lanthanum nickel nitride (La₃Ni₂N₆) (No. 139), at 1.5 GPa
functional: r2SCAN
cell parameter a: 3.800 Å
c-axis lattice parameter: 20.11 Å
calculated density: 7.068 g/cm³
average nearest-neighbour interatomic distance: 2.058 Å
shortest center-to-vertex distance in the La coordination polyhedron: 2.450 Å
maximum distance from La to its first-shell neighbors: 2.706 Å

silver indium fluoride (Ag₂InF₅) (No. 63)
functional: PBEsol
cell parameter a: 4.232 Å
b: 12.50 Å
c-axis lattice parameter: 10.37 Å
calculated density: 5.155 g/cm³
average nearest-neighbour interatomic distance: 2.128 Å

TlMgSbBr₆ (No. 149), at 1 GPa
functional: HSE06
cell parameter a: 7.062 Å
c-axis lattice parameter: 7.040 Å
calculated density: 4.532 g/cm³
average nearest-neighbour interatomic distance: 2.748 Å
shortest center-to-vertex distance in the Sb coordination polyhedron: 2.794 Å
maximum distance from Sb to its first-shell neighbors: 2.794 Å

intermetallic ReNiSn (No. 215), at 20 GPa
functional: r2SCAN
cell parameter a: 5.680 Å
calculated density: 13.18 g/cm³
average nearest-neighbour interatomic distance: 2.456 Å
shortest center-to-vertex distance in the Ni coordination polyhedron: 2.449 Å
maximum distance from Ni to its first-shell neighbors: 2.470 Å
ΔV/V_0: -9.052 %

D8m W₅Si₃
functional: r2SCAN
cell parameter a: 9.623 Å
c-axis lattice parameter: 4.935 Å
calculated density: 14.59 g/cm³
average nearest-neighbour interatomic distance: 2.511 Å
shortest center-to-vertex distance in the W coordination polyhedron: 2.467 Å
maximum distance from W to its first-shell neighbors: 3.213 Å
experiment: a = 9.601 Å (tetragonal), density = 14.56 g/cm³ (W5Si3-type, D8m, X-ray)

V2CrMn (Fm-3m)
functional: r2SCAN
cell parameter a: 5.749 Å
calculated density: 7.299 g/cm³
average nearest-neighbour interatomic distance: 2.489 Å

intermetallic Pd₅Ag₄ (No. 87)
functional: r2SCAN
cell parameter a: 10.01 Å
c-axis lattice parameter: 2.878 Å
calculated density: 11.10 g/cm³
average nearest-neighbour interatomic distance: 2.749 Å

Ta3Cu5 (P4/mmm), +0.8% biaxial strain in the (001) plane
functional: r2SCAN
cell parameter a: 2.789 Å
c-axis lattice parameter: 14.46 Å
calculated density: 12.70 g/cm³
average nearest-neighbour interatomic distance: 2.615 Å
shortest center-to-vertex distance in the Ta coordination polyhedron: 2.739 Å
maximum distance from Ta to its first-shell neighbors: 2.789 Å

C₄N₄O₄Si (No. 14)
functional: r2SCAN+D3(BJ)
cell parameter a: 10.37 Å
b: 7.106 Å
c-axis lattice parameter: 9.856 Å
calculated density: 1.814 g/cm³
average nearest-neighbour interatomic distance: 1.215 Å
lattice parameter β (conventional cell): 98.39 deg

Pt5Cu7 (Cm), -3% biaxial strain in the (001) plane
functional: r2SCAN
cell parameter a: 10.95 Å
b: 3.647 Å
c-axis lattice parameter: 8.619 Å
calculated density: 15.14 g/cm³
average nearest-neighbour interatomic distance: 2.539 Å
shortest center-to-vertex distance in the Pt coordination polyhedron: 2.519 Å

ordered YHf₀.₅Zr₀.₅Zn₆ (No. 187)
functional: r2SCAN
cell parameter a: 6.004 Å
c-axis lattice parameter: 8.676 Å
calculated density: 7.555 g/cm³
average nearest-neighbour interatomic distance: 2.727 Å

Hf₆CN₅ (No. 12), under uniaxial strain of -1.6% in the [010] direction
functional: PBEsol
cell parameter a: 13.94 Å
b: 3.138 Å
c-axis lattice parameter: 6.421 Å
calculated density: 14.01 g/cm³
average nearest-neighbour interatomic distance: 2.234 Å
shortest center-to-vertex distance in the Hf coordination polyhedron: 2.228 Å

Pb₃Be₃S₂Se₄ (No. 8), under uniaxial strain of +1.5% in the [010] direction
functional: r2SCAN
cell parameter a: 15.16 Å
b: 3.897 Å
c-axis lattice parameter: 10.30 Å
calculated density: 5.615 g/cm³
average nearest-neighbour interatomic distance: 2.340 Å
shortest center-to-vertex distance in the Pb coordination polyhedron: 2.694 Å

TlMn3F7 (Imma)
functional: PBE+U
cell parameter a: 7.406 Å
b: 11.51 Å
c-axis lattice parameter: 7.846 Å

CaMgPb2P4 (C2)
functional: r2SCAN
cell parameter a: 8.809 Å
b: 11.82 Å
c-axis lattice parameter: 6.229 Å
calculated density: 4.365 g/cm³
average nearest-neighbour interatomic distance: 2.618 Å

CS₂ (No. 136), at 3 GPa
functional: r2SCAN+rVV10
cell parameter a: 4.785 Å
c-axis lattice parameter: 5.493 Å
calculated density: 2.010 g/cm³
average nearest-neighbour interatomic distance: 1.547 Å
mean first-shell distance ⟨R⟩ for the S site: 1.547 Å
experiment: CS2 (phase not stated) at ambient pressure: density = 1.5539 g/cm³ (157.5 K)

intermetallic Mo₃Ru₃Co₂ (No. 25)
functional: PBEsol
cell parameter a: 2.695 Å
b: 4.284 Å
c-axis lattice parameter: 9.264 Å
calculated density: 11.01 g/cm³
average nearest-neighbour interatomic distance: 2.577 Å

Ga7N3As4 (R3m), at 4 GPa
functional: r2SCAN
cell parameter a: 3.617 Å
c-axis lattice parameter: 62.59 Å
calculated density: 5.828 g/cm³
average nearest-neighbour interatomic distance: 2.136 Å
shortest center-to-vertex distance in the N coordination polyhedron: 1.918 Å
maximum distance from N to its first-shell neighbors: 2.152 Å

magnesium lead tin telluride (MgPbSnTe₃) (No. 156), under uniaxial strain of +3% in the [0001] direction
functional: HSE06
cell parameter a: 4.397 Å
c-axis lattice parameter: 11.22 Å
calculated density: 6.477 g/cm³
average nearest-neighbour interatomic distance: 3.104 Å
shortest center-to-vertex distance in the Pb coordination polyhedron: 3.219 Å
maximum distance from Pb to its first-shell neighbors: 3.300 Å

ordered Na₀.₈Li₀.₂I (No. 166), +1% (112̄0) biaxial strain
functional: HSE06
cell parameter a: 4.535 Å
c-axis lattice parameter: 56.21 Å
calculated density: 3.684 g/cm³
average nearest-neighbour interatomic distance: 3.183 Å
shortest center-to-vertex distance in the Na coordination polyhedron: 3.230 Å
maximum distance from Na to its first-shell neighbors: 3.258 Å

lanthanum nickel germanide (LaNi₂Ge) (No. 63), -0.8% (001) biaxial strain
functional: r2SCAN
cell parameter a: 4.049 Å
b: 17.21 Å
c-axis lattice parameter: 4.078 Å
calculated density: 7.688 g/cm³
average nearest-neighbour interatomic distance: 2.547 Å
shortest center-to-vertex distance in the Ge coordination polyhedron: 2.351 Å

Ca₄Mg₂As₂BiSb (No. 8), under uniaxial strain of +1% in the [001] direction
functional: r2SCAN
cell parameter a: 16.57 Å
b: 4.419 Å
c-axis lattice parameter: 7.803 Å
calculated density: 4.009 g/cm³
average nearest-neighbour interatomic distance: 2.833 Å
shortest center-to-vertex distance in the Bi coordination polyhedron: 2.958 Å

C₆H₂F₄ (No. 14)
functional: r2SCAN+D3(BJ)
cell parameter a: 4.457 Å
b: 10.02 Å
calculated density: 1.906 g/cm³
average nearest-neighbour interatomic distance: 1.254 Å
lattice parameter β (conventional cell): 107.0 deg
shortest center-to-vertex distance in the F coordination polyhedron: 1.340 Å
experiment: a = 4.472, b = 10.285, c = 6.342 Å (single crystal, 135 K, single-crystal diffraction, on the paper's own axes)

intermetallic Ni₄Cu₅ (No. 139)
functional: r2SCAN
cell parameter a: 7.465 Å
c-axis lattice parameter: 3.546 Å
calculated density: 9.286 g/cm³
average nearest-neighbour interatomic distance: 2.446 Å

intermetallic RhNi₂Cu₂Al₅ (No. 99), +1% (001) biaxial strain
functional: r2SCAN
cell parameter a: 2.970 Å
c-axis lattice parameter: 14.29 Å
calculated density: 6.356 g/cm³
average nearest-neighbour interatomic distance: 2.522 Å
shortest center-to-vertex distance in the Ni coordination polyhedron: 2.478 Å
maximum distance from Ni to its first-shell neighbors: 2.970 Å

HgAl2Po4 (I-4)
functional: HSE06
cell parameter a: 6.382 Å
c-axis lattice parameter: 12.23 Å
calculated density: 7.268 g/cm³
average nearest-neighbour interatomic distance: 2.763 Å
shortest center-to-vertex distance in the Hg coordination polyhedron: 2.935 Å
maximum distance from Hg to its first-shell neighbors: 2.935 Å

HTT La₂NiO₄, under uniaxial strain of +1.5% in the [001] direction
functional: r2SCAN
remark: not the ground state
cell parameter a: 3.866 Å
c-axis lattice parameter: 12.67 Å
calculated density: 7.021 g/cm³
average nearest-neighbour interatomic distance: 2.145 Å
shortest center-to-vertex distance in the Ni coordination polyhedron: 1.933 Å
maximum distance from Ni to its first-shell neighbors: 1.933 Å
experiment: unstrained La2NiO4 (Fmmm): density = 7.02 g/cm³ (powder, 298 K, from literature cell parameters, X-ray density); unstrained La2NiO4 (K2NiF4 type, I4/mmm): a = 3.876, c = 12.683 Å

tantalum oxide (Ta₆O) (No. 12)
functional: r2SCAN
cell parameter a: 9.410 Å
b: 11.28 Å
c-axis lattice parameter: 5.115 Å
calculated density: 15.97 g/cm³
average nearest-neighbour interatomic distance: 2.279 Å
lattice parameter β (conventional cell): 122.4 deg

TaPt₂S₄Te₂ (No. 12), +1.5% (001) biaxial strain
functional: r2SCAN
cell parameter a: 18.95 Å
b: 3.673 Å
c-axis lattice parameter: 6.278 Å
calculated density: 7.296 g/cm³
average nearest-neighbour interatomic distance: 2.490 Å
shortest center-to-vertex distance in the S coordination polyhedron: 2.395 Å

CaLaPt₂Ni₆B₂ (No. 191), -2% (0001) biaxial strain
functional: r2SCAN
cell parameter a: 5.053 Å
c-axis lattice parameter: 7.127 Å
calculated density: 9.936 g/cm³
average nearest-neighbour interatomic distance: 2.255 Å
shortest center-to-vertex distance in the La coordination polyhedron: 2.917 Å
maximum distance from La to its first-shell neighbors: 2.917 Å

C₁₀H₁₈ (No. 14), at 2 GPa
functional: HSE06+D3
cell parameter a: 4.952 Å
b: 9.928 Å
c-axis lattice parameter: 8.833 Å
calculated density: 1.259 g/cm³
average nearest-neighbour interatomic distance: 1.094 Å
shortest center-to-vertex distance in the H coordination polyhedron: 1.089 Å
experiment: C10H18 (P21/c): a = 5.264 Å (100 K, synchrotron powder X-ray diffraction, on the paper's own axes)

Fe8Co4SiGe3 (P-43m)
functional: r2SCAN
cell parameter a: 5.664 Å
calculated density: 8.483 g/cm³
average nearest-neighbour interatomic distance: 2.438 Å